{"compound": "CuAl", "space_group": "P3m1, trigonal", "method": "MACE-MPA-0 (machine-learned potential)", "average volume per atom [Å3/atom]": 13.8, "lab value": "CuAl (C2/m): volume 14.03 Å³/atom (diffraction)"}
{"compound": "CdHgS2", "space_group": "P3m1, trigonal", "method": "PBEsol", "average volume per atom [Å3/atom]": 25.1}
{"compound": "lithium tantalate", "space_group": "R-3c, rhombohedral", "method": "PET-OMat-S+D3(BJ) (machine-learned potential)", "average volume per atom [Å3/atom]": 10.7, "lab value": "LiTaO3 (R3c): volume 10.56 Å³/atom (diffraction)"}
{"compound": "Ga4PAs3", "space_group": "R3m, rhombohedral", "method": "CHGNet 0.3.0 (machine-learned potential)", "average volume per atom [Å3/atom]": 22.8}
{"compound": "potassium graphite (KC8)", "method": "PBE", "average volume per atom [Å3/atom]": 12.8}
{"compound": "wurtzite CdS", "space_group": "P63mc", "system": "+2% biaxial strain in the (10-10) plane", "method": "PBEsol", "average volume per atom [Å3/atom]": 25.2, "lab value": "unstrained CdS (P63mc): volume 25.12 Å³/atom (diffraction)"}
{"compound": "C15 NbCo2", "space_group": "Fd-3m, cubic", "method": "PBE", "average volume per atom [Å3/atom]": 12.6, "lab value": "volume 12.95 Å³/atom (diffraction)"}
{"compound": "TaSbO5", "space_group": "Amm2, orthorhombic", "method": "PBEsol", "average volume per atom [Å3/atom]": 13.8}
{"compound": "InSe", "space_group": "I4/mcm", "method": "PET-OMAD-S (machine-learned potential)", "average volume per atom [Å3/atom]": 26.4}
{"compound": "WPtPd", "space_group": "Imm2", "method": "PET-OMAD-S (machine-learned potential)", "average volume per atom [Å3/atom]": 14.8}
{"compound": "Ru2CoNiSi8", "space_group": "R3m, rhombohedral", "method": "PET-OMat-S (machine-learned potential)", "average volume per atom [Å3/atom]": 14.2}
{"compound": "In3PAs2", "space_group": "Pmm2, orthorhombic", "system": "biaxially strained by -1% in the (001) plane", "method": "MACE-MPA-0 (machine-learned potential)", "average volume per atom [Å3/atom]": 28.4}
{"compound": "rutile magnesium fluoride", "space_group": "P42/mnm, tetragonal", "system": "relaxed from the Pnnm structure", "method": "TPSS", "average volume per atom [Å3/atom]": 11.1, "lab value": "volume 10.73 Å³/atom (diffraction)"}
{"compound": "TiSnS4", "space_group": "P3m1", "method": "PBE+D3(BJ)", "average volume per atom [Å3/atom]": 20.6}
{"compound": "Co3ZnF8", "space_group": "P2/m, monoclinic", "system": "under uniaxial strain of -3% in the [010] direction", "method": "PET-OMat-S (machine-learned potential)", "average volume per atom [Å3/atom]": 12.1}
{"compound": "RbLiTa2O6", "space_group": "Amm2, orthorhombic", "system": "biaxially strained by -1% in the (001) plane", "method": "PET-MAD-S 1.6 (machine-learned potential)", "average volume per atom [Å3/atom]": 12.6}